TiNi₅ intermetallic (F4̄3m, cubic); MACE-MPA-0 (machine-learned potential); longitudinal speed of sound in a polycrystal 6.240 km/s; transverse speed of sound in a polycrystal 3.318 km/s; elastic Debye temperature 483.9 K
Ta₇NbC₂N₂ (Pm, monoclinic), (010) plane strained biaxially by -2.4%; LDA; density of states within about 0.4 eV of the Fermi level 0.359 states/eV per atom
w-BN; PBEsol (remark: without LO-TO splitting); top optical phonon 1119 cm-1; vs experiment: BN (hexagonal, AA' stacking, P63/mmc): highest zone-centre phonon 1366 cm⁻¹ (Raman spectroscopy)
Os2B3C (Pmn21), at 4 GPa; PBE; longest distance from B to its first shell of neighbours 1.888 Å; change in volume -1.240 %
SnPt₂Se₃S₃, 2D form; LDA (remark: doubtful); electron affinity 5.49 eV
strontium aluminum zirconium oxide SrAl₂ZrO₆ (I4̄2m, tetragonal); SCAN; mean electron mass 1.21 m_e
lithium tantalum niobium oxide Li₂TaNbO₆ (R3, rhombohedral); PBE; lattice constant a 5.187 Å; lattice constant c 13.95 Å; density 5.879 g/cm³; mean distance to the nearest neighbour 1.937 Å
cubic perovskite SrTiO₃; PET-OMat-S (machine-learned potential) (remark: without LO-TO splitting); top optical phonon 509 cm-1; vs experiment: highest zone-centre phonon 546 cm⁻¹ (cubic perovskite, earlier experimental reports)
cobalt platinum nickel silicide CoPt₄Ni₃Si₈ (Pm, monoclinic), ε_[001] = +1.6%, uniaxial; WC; calculated band gap 0.00 eV
lanthanum yttrium aluminum oxide LaYAl₂O₆ (R32, rhombohedral); PBE (remark: doubtful); hole mass (harmonic mean over directions) 1.010 m_e
Sn6S5Se (Amm2); LDA; energy of formation -0.48 eV/atom
gold copper oxide AuCu₃O₂ (R3̄m, rhombohedral); r2SCAN+D4 (remark: doubtful: it includes the strain energy of another functional's geometry); energy of formation -0.38 eV/atom
6H-ZnS (P6₃mc, hexagonal); PBE; elastic constant C33 132.4 GPa; elastic constant C44 28.56 GPa; Poisson's ratio (Hill average) 0.294; longitudinal speed of sound in a polycrystal 5.323 km/s; transverse speed of sound in a polycrystal 2.875 km/s; elastic Debye temperature 351.0 K; vs experiment: ZnS (F-43m): transverse speed of sound 2.78 km/s (from the shear modulus and density); ZnS (cubic, F-43m): Poisson's ratio 0.31 (polycrystal, 293 K); ZnS (phase not stated): Debye temperature 315 K (calorimetric, low-temperature limit); ZnS (β, F-43m): longitudinal speed of sound 5.51 km/s
gallium arsenide GaAs; GW (G0W0 from LDA); calculated band gap 0.94 eV; vs experiment: band gap 1.43 eV (sphalerite, at Γ)
copper iron vanadium oxide CuFeV₄O₁₂ (P1̄, triclinic), ε_[100] = +1%, uniaxial; LDA; longest distance from O to its first shell of neighbours 2.004 Å; mean transverse strain 0.124 %
In₃Ga₂P₂As₃ (R3m, rhombohedral), (0001) plane strained biaxially by +1%; r²SCAN; calculated smallest direct gap 0.260 eV